DFT results

At the PBE level, TaCr5N6 (space group P-6m2) (under an applied pressure of 6 GPa) shows a theoretical bandgap energy of 0.00 eV. According to PBEsol, GaAl3N4 (space group Cm) (-1% biaxial strain in the (001) plane) has a theoretical bandgap energy of 3.54 eV. Measurements on Al0.75Ga0.25N (alloy, wurtzite, P63mc) find a band gap of 5.25 eV (film, 300 K, deep-UV photoluminescence).